{"formula": "Ag3BiSe3", "sg": "R3c", "xc": "PBE", "V/N [A^3/atom]": 25.7}
{"formula": "In3GaSe3S", "sg": "P3m1", "xc": "PBE+D3(BJ)", "electron band mass [mₑ]": 0.09}
{"formula": "monoclinic ordered W₀.₅Mo₀.₅S₀.₇₅Se₁.₂₅", "sg": "Cm, No. 8", "case": "+2% biaxial strain in the (100) plane", "xc": "r2SCAN+rVV10", "theoretical minimum direct band gap [eV]": 1.257}
{"formula": "MoSiC2", "sg": "P3m1", "xc": "PBE", "V/N [A^3/atom]": 11.7}
{"formula": "L12 Ag₃Au", "case": "on the lattice of Ag3In", "xc": "WC", "mean density of states in a window of roughly ±0.2 eV centred on EF [states/eV per atom]": 0.274, "VRH shear modulus G [GPa]": 27.68, "VRH Young's modulus [GPa]": 75.57, "second-order elastic constant C11 [GPa]": 111.1, "second-order elastic constant C12 [GPa]": 84.48, "second-order elastic constant C44 [GPa]": 44.93}
{"formula": "rhombohedral ordered In₀.₇₅Ga₀.₂₅Sb₀.₂₅As₀.₇₅", "sg": "R3m, No. 160", "case": "-0.5% biaxial strain in the (0001) plane", "xc": "PBE", "strain energy [meV/atom]": 0.519, "mean in-plane stress (negative in compression) [GPa]": -0.534}
{"formula": "tetragonal HfCoNiSi₂", "sg": "I-4m2, No. 119", "case": "-2.4% biaxial strain in the (001) plane, other dimensions held", "xc": "r2SCAN", "mean density of states in a window of roughly ±0.2 eV centred on EF [states/eV per atom]": 0.636, "strain energy [meV/atom]": 21.67, "mean in-plane stress (negative in compression) [GPa]": -11.60}
{"formula": "rhombohedral ordered Ga₀.₇₅Al₀.₂₅As₀.₂₅Sb₀.₇₅", "sg": "R3m, No. 160", "case": "-1.5% biaxial strain in the (0001) plane", "xc": "PBEsol", "theoretical band gap [eV]": 0.15}
{"formula": "Si5Ge3Sn2", "sg": "R3m", "case": "at 0.5 GPa", "xc": "PBEsol", "V/N [A^3/atom]": 23.0}
{"formula": "rhombohedral MnSe", "sg": "R-3m, No. 166", "case": "-2% biaxial strain in the (11-20) plane", "observed": "unstrained MnSe (NaCl type, Fm-3m): band gap = 2.5 eV", "xc": "HSEsol", "theoretical band gap [eV]": 2.05}
{"formula": "trigonal Sn₂GeSe₃", "sg": "P-3m1, No. 164", "xc": "PBEsol", "V/N [A^3/atom]": 24.6}
{"formula": "Ag6MnO4", "sg": "P63mc", "xc": "HSE06", "total magnetic moment per atom [μB per atom]": 0.20}
{"formula": "Ba4PbSn5O15", "sg": "P4/mmm", "case": "+1% biaxial strain in the (001) plane", "xc": "PBE", "electron band mass [mₑ]": 0.15}
{"formula": "rhombohedral ordered Mg₀.₅Zn₀.₅O", "sg": "R3m, No. 160", "case": "at 6 GPa", "observed": "Mg0.5Zn0.5O (alloy): band gap = 4.5 eV (film)", "xc": "HSE06@PBE", "theoretical band gap [eV]": 3.49}
{"formula": "monoclinic ZrTi₅N₆", "sg": "C2/m, No. 12", "case": "-1.2% uniaxial strain along [100]", "xc": "GFN1-xTB (tight binding)", "strain energy [meV/atom]": 1.159, "uniaxial tensile stress (negative in compression) [GPa]": -3.757}
{"formula": "NiSe", "sg": "F-43m", "observed": "NiSe (P63/mmc): volume = 15.51 Å³/atom (diffraction)", "xc": "LDA", "V/N [A^3/atom]": 17.6}